* rhombohedral ordered Mg0.4Hg0.4Zn0.2Te [R3m], R3m configuration, 12% heteroatomic pairs: r²SCAN crystal density 5.730 g/cc, average nearest-neighbor distance 2.767 angstrom, lattice parameter a 4.556 angstrom, unit-cell parameter c 111.5 angstrom
* tetragonal MnLaSiN [P4/nmm], AFM, alternating (001) planes: HSE calculated bandgap 0.00 eV
* orthorhombic Al7Rh2Pt5 [Cmmm]: PET-OMat-S (machine-learned potential) mean atomic volume 14.4 A^3/atom
* hexagonal ReUB3 [P63/mmc]: mBEEF mean density of states in a window of roughly ±0.2 eV centred on EF 0.671 states/eV per atom
* w-InN, +1.5% [11-20]/[1-100] shear strain: r²SCAN+D3(BJ) (remark: doubtful: the gap is so narrow that the bands may be crossed or inverted) calculated bandgap 0.06 eV; vs expt.: unstrained InN (P63mc): band gap 0.7 eV (approximate)
* tetragonal ordered TiNi2Al0.5Ga0.5 [P4/mmm]: PET-OMat-S (machine-learned potential) mean atomic volume 12.9 A^3/atom
* WMoO6, sheet: r²SCAN (remark: doubtful) electron affinity 7.58 eV
* orthorhombic ZnCu2GeTe4 [Fmm2]: r²SCAN mean atomic volume 27.2 A^3/atom
* tetragonal TaFePb2O6 [P4/mmm], ε_biax = -3.6% in the (110) plane, all other strains zero: r²SCAN+SOC (remark: not the ground state) magnetic moment 0.47 μ_B/atom
* tetragonal ordered In2.5Ga0.5Te4 [I-4]: HSE (remark: doubtful: it includes the strain energy of another functional's geometry) E_form -0.32 eV/atom
* orthorhombic Sn2PbBaO6 [Pmm2]: HSE calculated bandgap 2.61 eV
* cubic Ru7Ni [Fm-3m]: PBEsol+DMFT maximum long-time d-shell magnetic moment in the paramagnetic phase 0.170 μ_B, maximum equal-time d-shell moment 1.597 μ_B, mass enhancement m*/m 1.255
* rhombohedral Zr3PtS6Se2 [R-3m], ε_[0001] = -1.6%, uniaxial: HSE lattice parameter a 7.524 angstrom, unit-cell parameter c 16.97 angstrom, crystal density 4.905 g/cc, average nearest-neighbor distance 2.500 angstrom, distance from selenium to the closest atom in its first coordination shell 2.680 angstrom, longest Se bond length in the first coordination shell 2.680 angstrom
* monoclinic HgAg2SiSe3Te [Cm]: GGA-PBEsol E_form -0.18 eV/atom
* SrCu2O2 [I41/amd], +1% biaxial strain in the (100) plane: HSE mean atomic volume 15.0 A^3/atom
* rhombohedral VSc3O6 [R3]: MS-B86bl mean density of states in a window of roughly ±0.2 eV centred on EF 0.640 states/eV per atom, spin polarization near EF 100 %, maximum local spin moment 1.826 μ_B
* hexagonal ordered Sr1.5Ca1.5As2Bi [P-62m]: PET-OMAD-S+D3(BJ) (machine-learned potential) (remark: without LO-TO splitting) highest optical phonon frequency at Γ 230 cm^-1
* orthorhombic Cd6Se4TeS [C222]: GGA-PBEsol conduction-band effective mass 0.05 m_e
* orthorhombic Cl [Cmce]: r²SCAN+D3(BJ) (remark: doubtful) average nearest-neighbor distance 2.000 angstrom, lattice parameter a 6.278 angstrom, unit-cell parameter b 4.061 angstrom, min. NN distance for Cl 2.000 angstrom; vs expt.: a = 6.145, b = 4.395, c = 8.154 Å (22 K, diffraction, on the paper's own axes)
* tetragonal YSi2: RPA@r²SCAN E_form -0.52 eV/atom
* hexagonal Fe3As [P63/mmc]: PBEsol+DMFT calculated bandgap 0.00 eV
* tetragonal ordered In0.25Ga0.5Al0.25As [I-4]: HSE elastic constant C33 109.3 GPa, elastic constant C44 53.33 GPa, Poisson's ratio (Voigt–Reuss–Hill average) 0.267, estimated Vickers hardness (empirical correlation) 6.289 GPa, vL (polycrystal) 5.111 km s⁻¹, transverse wave speed cT in a polycrystalline solid 2.883 km s⁻¹
* rhombohedral CuGdSTe [R-3m]: HSE maximum local spin moment 6.870 μ_B
* tetragonal La2Na2SbCl5 [I4/mmm], at 2 gigapascals: PET-OMat-S+D3(BJ) (machine-learned potential) mean atomic volume 30.7 A^3/atom